First-principles data

crystal & space group & case & theory & remark & largest spin moment on one atom [μB] & experiment \\
\hline
Cs2NaFeCl6 double perovskite & Fm-3m & (110) surface, 14.5 Å film & r2SCAN+rVV10 & - & 4.067 & - \\
Tm2Si2O7 & C2/m & (110) surface, 5.3 Å film & PBEsol & not the ground state & 1.758 & - \\
rhombohedral BiFeO$_3$ & - & - & r2SCAN+rVV10 & - & 3.881 & ordered moment 4.11 μB (rhombohedrally distorted perovskite, single crystal, for Fe) \\
trigonal As$_2$CaMn$_2$ & P-3m1 & tellurium replacing arsenic, 1/12 substitution & r2SCAN & doubtful & 4.243 & - \\
tetragonal C$_4$MnN$_6$ & P4$_2$/mnm & - & PBEsol+U & not the ground state & 4.597 & C4MnN6 (Pnnm): ordered moment 4.61 μB (for Mn, neutron powder diffraction) \\
(100) monoclinic F$_3$InMn surface & C2/m & t$_{film}$ = 10.8 Å & HISS & not the ground state & 4.413 & - \\
triclinic Ga$_3$In$_2$P$_4$Sb & P1 & neutral vacant indium site (site 1 of 2), 30-site supercell & r2SCAN & - & 0.485 & - \\
CsGdTe4 & P4/nbm & (100) surface, 13.5 Å film & HISS & - & 7.098 & - \\
Ca4AsS2Cl & I4/mmm & Si substituting for As, 1 in 4 & r2SCAN & doubtful & 0.443 & - \\
AlNi$_2$Nd$_2$ (100) surface & Immm & 4.1-Å-thick slab & PBEsol & - & 3.391 & - \\
Sc2VAlO6 & R3 & - & optPBE-vdW & - & 1.743 & - \\
CaB2S4 & Cc & neutral B vacancy (3-fold site), 42-atom cell & r2SCAN+D4 & doubtful: the result may have an error that comes from the set-up or the analysis & 0.274 & - \\
(100) tetragonal EuKNaNbO$_5$ surface & P4/nmm & t$_{film}$ = 8.5 Å & HSEsol & - & 6.001 & - \\
LaCrS3 & Pnma & (010) surface, 5.7 Å film & HSE06 & - & 2.955 & - \\
monoclinic Fe$_2$O$_4$Y & C2/m & - & r2SCAN & - & 3.671 & - \\
orthorhombic AgCrS$_4$Ti & I2$_1$2$_1$2$_1$ & - & revTPSS & - & 2.900 & - \\
trigonal F$_6$MnRa$_2$ & P-3m1 & - & r2SCAN & - & 4.591 & - \\
rhombohedral O$_4$PuSr & R-3m & - & PBEsol+U & - & 2.635 & - \\
tetragonal FOV & P4$_1$2$_1$2 & - & PBEsol+U & - & 1.944 & - \\
triclinic AlBr$_4$ & P-1 & neutral hydrogen in an interstitial position, 30-site supercell & PBE0-1/3 & doubtful: differences from other cells or methods may come from unequal k-meshes, smearings or other settings & 0.371 & - \\
orthorhombic K$_2$MnSe$_2$ & Ibam & - & r2SCAN & not the ground state & 4.428 & - \\
trigonal F$_6$MoNa$_2$ & P-31m & - & HSE06 & - & 1.736 & - \\
rhombohedral Cu$_3$O$_8$P$_2$ & R3 & - & LDA & not the ground state & 0.000 & Cu3O8P2 (P-1): ordered moment 0.68 μB (for Cu) \\
cubic F$_6$FeLiTl$_2$ & Fm-3m & neutral vacant thallium site, 40-site supercell & LDA & - & 3.883 & - \\
BaFe2H6 & P6/mmm & (10-11) surface, 6.2 Å film & HISS & - & 2.994 & - \\
(100) trirutile-type NiO$_6$Ta$_2$ surface & - & t$_{film}$ = 7.1 Å & HLE16 & - & 1.521 & - \\
hexagonal I$_3$MnRb & P6$_3$/mmc & - & r2SCAN & - & 4.454 & - \\
monoclinic Ag$_2$CuFeO$_4$ & P2/m & - & PBEsol+U & doubtful & 3.548 & - \\
hexagonal ZnIn2S4 & P-3m1 & Pb substituting for In (6-fold site), 1 in 12 & DD-RSH-CAM & - & 0.179 & - \\
monoclinic Br$_6$ReTl$_2$ & C2/m & ultrathin sheet, 2 monolayers & LDA & not the ground state & 2.301 & - \\
ZrMnRh2 & P4/mmm & neutral Rh-on-Mn antisite, 32-atom cell & PBEsol & not the ground state; doubtful: the result may have an error that comes from the set-up or the analysis & 3.817 & - \\
(100) tetragonal Cl$_5$Cs$_2$FIr surface & I4mm & t$_{film}$ = 10.7 Å & r2SCAN+D3(BJ) & - & 0.572 & - \\